{"compound": "RhPt2Zn", "space_group": "R-3m, rhombohedral", "system": "(10-10) facet, 7.9 Å thick film", "method": "r2SCAN+D3(BJ)", "remark": "doubtful", "spin polarization near EF [%]": -8.58}
{"compound": "CuSnBiTe3", "space_group": "P21/m", "method": "sX-LDA", "calculated bandgap [eV]": 0.00}
{"compound": "LaTl2P2S7", "space_group": "C2/m, monoclinic", "system": "neutral Cu at an interstitial site (Cu_i), cell size N_atoms = 24", "method": "r2SCAN", "largest displacement magnitude among host-lattice atoms [angstrom]": 0.606}
{"compound": "HfFeGe", "space_group": "I4/mmm, tetragonal", "system": "(001) facet, 19.7 Å thick film", "method": "optB86b-vdW", "remark": "doubtful: it includes the strain energy of another functional's geometry", "surface formation energy [J m⁻²]": 1.88}
{"compound": "BaCa2Au2", "space_group": "I4/mmm", "method": "PBEsol", "bulk elastic modulus [GPa]": 38}
{"compound": "K2MgCl2I2", "space_group": "I4/mmm", "system": "neutral K vacancy, 35-atom cell, from the pure elements", "method": "r2SCAN+D4", "energy of formation [eV]": 4.84}
{"compound": "Mg2ZrAgAuGa2", "space_group": "P2/m, monoclinic", "method": "LAK", "remark": "doubtful", "extinction coefficient at 589 nm": 2.308}
{"compound": "delta-Pd2Al3", "system": "(10-10) facet, 7.3 Å thick film", "method": "r2SCAN+rVV10", "surface formation energy [J m⁻²]": 2.12}
{"compound": "La2Rh4CuSn3", "space_group": "P-4m2, tetragonal", "system": "neutral missing La atom (VLa), 30-atom supercell, referenced to the pure elements", "method": "optB88-vdW", "remark": "doubtful: it includes the strain energy of another functional's geometry", "energy of formation [eV]": 3.49}
{"compound": "tetragonal silver thiogallate", "system": "Zn at the Ag position (ZnAg), doped with 25% zinc", "method": "mBJ", "calculated largest eigenvalue gap in the neighborhood of the Fermi level [eV]": 1.718, "calculated energy of the lowest unoccupied state relative to the highest occupied state [eV]": 0.000, "experiment": "undoped AgGaS2 (I-42d): band gap = 2.7 eV (77 K, photoluminescence excitation)"}
{"compound": "γ-TiAl", "space_group": "P4/mmm", "system": "Mg substituting for Al, 6.25% Mg", "method": "PBEsol+DMFT", "largest screened d-shell local moment in the paramagnetic phase [μ_B]": 0.332, "largest instantaneous d-shell magnetic moment [μ_B]": 1.679}
{"compound": "YScPd2Ga2", "space_group": "P-3m1, trigonal", "system": "(11-20) facet, 8.8 Å thick film", "method": "vdW-DF3-opt1", "remark": "doubtful: it includes the strain energy of another functional's geometry", "surface formation energy [J m⁻²]": 1.69}
{"compound": "MnFeGe", "space_group": "Pmmn, orthorhombic", "system": "(010) facet, 9.4 Å thick film", "method": "r2SCAN", "surface formation energy [J m⁻²]": 1.71}
{"compound": "Ni4AgIn", "space_group": "F-43m, cubic", "method": "vdW-DF3-opt1", "remark": "not the ground state; doubtful", "mean density of states in a window of roughly ±0.4 eV centred on EF [states/eV per atom]": 1.008}
{"compound": "BiBO3 (bismuth orthoborate)", "space_group": "P2_1/c, monoclinic", "system": "(100) facet, 12.4 Å thick film", "method": "HSE06", "electron affinity χ [eV]": 1.65}
{"compound": "FeIr5", "space_group": "Cmmm", "system": "neutral Ir vacancy (site 1 of 3), 48-atom cell, Ir-rich", "method": "r2SCAN", "energy of formation [eV]": 2.19}